GeHf₂N [P6₃/mmc, no. 194] (-2.4% equibiaxial strain in (0001)) was studied in SevenNet-l3i5 (machine-learned potential), where its atomic volume equals 14.8 Å^3/atom.
AgCuIn₄ [P4/mmm, no. 123] was studied in DFT-PBEsol, where its atomic volume equals 21.9 Å^3/atom.
Within DFT (r2SCAN), MgPdPtZr [F-43m, no. 216] is found to have an atomic volume of 17.2 Å^3/atom.
CuAl2-type NiTa₂ (-1.5% equibiaxial strain in (001)) was studied in PET-MAD-S 1.6 (machine-learned potential), where its atomic volume equals 15.0 Å^3/atom. In experiments on unstrained NiTa2 (I4/mcm), the volume is 15.55 Å³/atom (diffraction).
Within LAK, ordered Si₀.₅Ge₀.₅ [P-3m1, no. 164] is found to have an atomic volume of 22.1 Å^3/atom.
CuInSn [P4/nmm, no. 129] was studied in r²SCAN+D3(BJ)-ATM, where its atomic volume equals 21.1 Å^3/atom.
Within DFT (r2SCAN), NbRu₃ [R-3m, no. 166] is found to have an atomic volume of 14.5 Å^3/atom.
Within DFT (r2SCAN), Mg3ZnO4 [Pm-3m] (at 5 GPa) is found to have an atomic volume of 9.1 Å^3/atom.
Within optB88-vdW, CdO₅SiSn [C2/c, no. 15] is found to have an atomic volume of 12.5 Å^3/atom.
GaK₂O₄Sc [P2/m, no. 10] was studied in DFT-PBEsol, where its atomic volume equals 12.8 Å^3/atom.
Within DFT-PBEsol, TiIrAl3 [P3m1] is found to have an atomic volume of 16.7 Å^3/atom.
Within PET-OMAD-S (machine-learned potential), B₂HfZr₂ [C2/m, no. 12] is found to have an atomic volume of 16.7 Å^3/atom.
As₂AuBa₂Cu [Amm2, no. 38] was studied in DFT (LDA), where its atomic volume equals 24.8 Å^3/atom.
S₂Sb [C2/m, no. 12] was studied in HSE06+D3(BJ), where its atomic volume equals 21.6 Å^3/atom.
Within DFT-PBEsol, AgPtTi₄ [P4/mmm, no. 123] is found to have an atomic volume of 16.2 Å^3/atom.
Within DFT-PBEsol, CoSe₂Ti₆ [P-62m, no. 189] is found to have an atomic volume of 15.0 Å^3/atom.
Within DFT-PBEsol, GaAlNAs [Pmn21] is found to have an atomic volume of 16.1 Å^3/atom.
Al₂GaN₃ [P6₃mc, no. 186] (P = 8 GPa) was studied in DFT-PBEsol, where its atomic volume equals 10.4 Å^3/atom.
Within rVV10, L12 Ni₃Pd is found to have an atomic volume of 12.3 Å^3/atom.
RuTa₃ [P4/mmm, no. 123] was studied in OFR2, where its atomic volume equals 16.6 Å^3/atom.
HfIr₆Pt₃Zr₂ [C2/m, no. 12] was studied in hybrid DFT (HSE06), where its atomic volume equals 15.4 Å^3/atom.
Within SG4, OP₂Zr₂ [C2/m, no. 12] (-2% equibiaxial strain in (100)) is found to have an atomic volume of 17.4 Å^3/atom.
Within PET-OMAD-S+D3(BJ) (machine-learned potential), SrBaPCl [P3m1] is found to have an atomic volume of 33.6 Å^3/atom.
Sc5SbP4 [Immm] was studied in MACE-MPA-0 (machine-learned potential), where its atomic volume equals 20.1 Å^3/atom.
InPd₃ [Pm-3m, no. 221] was studied in r²SCAN+rVV10, where its atomic volume equals 15.9 Å^3/atom.
CaAg2 [Imma] was studied in r²SCAN+D3(BJ)-ATM, where its atomic volume equals 22.7 Å^3/atom. Measurements on CaAg2 (Imma) find a volume of 23.05 Å³/atom (diffraction).
Within optB88-vdW, HfP₂Ti₂Zr [I4mm, no. 107] is found to have an atomic volume of 16.4 Å^3/atom.
CdMgS₄Zn₂ [Cm, no. 8] (+1.6% equibiaxial strain in (001)) was studied in DFT (r2SCAN), where its atomic volume equals 22.0 Å^3/atom.
Ge₃Lu₄S₄Si [I-42m, no. 121] was studied in DFT-PBEsol, where its atomic volume equals 18.8 Å^3/atom.
Within MS2, ordered GaP₀.₇₅As₀.₂₅ [P3m1, no. 156] is found to have an atomic volume of 21.3 Å^3/atom.
Within DFT (LDA), GeLi₂MgTe₄ [I-4, no. 82] is found to have an atomic volume of 30.1 Å^3/atom.
Within PET-MAD-S 1.6 (machine-learned potential), AuCu [I4₁/amd, no. 141] is found to have an atomic volume of 14.8 Å^3/atom. Measurements on AuCu (P4/mmm) find a volume of 14.39 Å³/atom (diffraction).